RhGa3 in Pm-3m by LDA -> V/N 14.4 Å3/atom [measured: RhGa3 (Cmc21): volume = 15.56 Å³/atom (diffraction)]
KSeS7 in Cm by vdW-DF3-opt2 -> V/N 26.6 Å3/atom